In3GaAl4P8 (Pm, monoclinic), neutral missing P atom (v_P) (site 2 of 8), 32-atom cell, from the pure elements by SevenNet-0+D3(BJ) (machine-learned potential) => formation energy 3.46 eV
Pd3Au2In2Sn (R3m, rhombohedral) by DFT (PBEsol) => computed bandgap 0.00 eV
ZrTiNb2Ni4Si8 (I4mm, tetragonal) by HSE06 hybrid DFT => computed bandgap 0.00 eV
Ba2MgAu6Al (R-3m, rhombohedral) by DFT (PBEsol) => DOS near EF (about ±0.2 eV) 0.433 states/eV per atom, Voigt–Reuss–Hill shear modulus 16.02 GPa, aggregate Young's modulus Y (VRH) 44.32 GPa, C11 105.8 GPa, C12 50.04 GPa, C13 46.32 GPa
Sr2Ca4La (P3m1, trigonal), neutral missing Ca atom (v_Ca) (next to 6 Ca and 6 Sr), 28-atom cell by MGGAC => DOS near EF (about ±0.4 eV) 1.208 states/eV per atom
Hf5Si3 (P6_3/mcm, hexagonal) by HSE06 hybrid DFT => DOS near EF (about ±0.4 eV) 0.355 states/eV per atom
Sn3Si5 (P3m1), neutral Sn vacancy (next to 1 Si and 3 Sn), 32-atom cell by DFT-LDA => DOS near EF (about ±0.4 eV) 0.245 states/eV per atom
Na3HClF (C2/m, monoclinic) by HSE06 hybrid DFT => computed bandgap 4.67 eV
Ba2PtZn2 (C2/m, monoclinic), Au-for-Pt substitution (Au_Pt), 1 in 6 by DFT (PBEsol) => substitution energy E_sub 0.35 eV
cubic magnesium hexafluorozirconate, Ta-for-Zr substitution (Ta_Zr), 1 in 4 by optB86b-vdW => total magnetization of the cell 1 Bohr magnetons, max. atomic spin moment ms 0.777 Bohr magnetons
orthorhombic palladium monosilicide by DFT (PBEsol) => DOS near EF (about ±0.4 eV) 0.275 states/eV per atom, Voigt–Reuss–Hill shear modulus 68.55 GPa, aggregate Young's modulus Y (VRH) 181.4 GPa, νH 0.323, longitudinal sound speed in the polycrystalline material 5.842 km/s, polycrystalline transverse sound velocity 2.987 km/s
TiMo2SiC4 (P3m1, trigonal), neutral missing Ti atom (v_Ti), 32-atom cell by r2SCAN meta-GGA => mean outward relaxation of the nearest neighbours around the defect 0.058 Å, maximum host-atom displacement Δr_max 0.197 Å
BaSi2 (P4332), Er substituting for Ba, 1 in 8 by PET-OMat-S (machine-learned potential) => substitution energy E_sub 0.31 eV
paraelectric barium monoaluminate by r2SCAN meta-GGA => a 5.204 Å, unit-cell edge length c 8.894 Å; vs experimental value: a = 5.227, c = 8.802 Å (diffraction)
HfZr2Ti5N4 (Pmm2, orthorhombic), Nb-for-Ti substitution (Nb_Ti) (site 4 of 4), 1 in 15 by r2SCAN meta-GGA => substitution energy E_sub 0.57 eV
Ca2HgI4 (R-3m, rhombohedral), atomically thin sheet, 1 layer by rVV10 => CBM effective mass 0.62 m₀
ordered P2Se0.5S2.5 (P1, triclinic) by PBE0-1/3 => computed bandgap 4.37 eV
Sc2Rh4ZnSn (R-3m, rhombohedral), (10-10) face, 3.8 Å film by r2SCAN+rVV10 => WF 3.95 eV
Ru3Rh2CoAl6 (Immm, orthorhombic) by WC => computed bandgap 0.00 eV
Mg2Cd3S4Se (Imm2), (100) surface, 8.2 Å film by r2SCAN+rVV10 => VBM depth below vacuum 6.39 eV
Ni3Au5 (Cmmm, orthorhombic), Ag-for-Ni substitution (Ag_Ni) (next to 8 Au and 4 Ni), 1 in 12 by DFT (PBEsol) (remark: doubtful) => total magnetization of the cell 0.000 Bohr magnetons
LiMnO2 (Fddd) by SOGGA => max. atomic spin moment ms 3.448 Bohr magnetons; vs experimental value: LiMnO2 (Pmmn): ordered moment 3.69 μB (for Mn, 11 K, neutron powder diffraction)
CeFeGe3 (Fmm2) by HSE06 hybrid DFT (remark: doubtful: the average over energy may be far from the value at the Fermi level itself, and can even change the other way) => DOS near EF (about ±0.4 eV) 0.540 states/eV per atom
CoNiInSb (P2_1, monoclinic), (100) face, 14.6 Å film by DFT (PBEsol) => WF 4.42 eV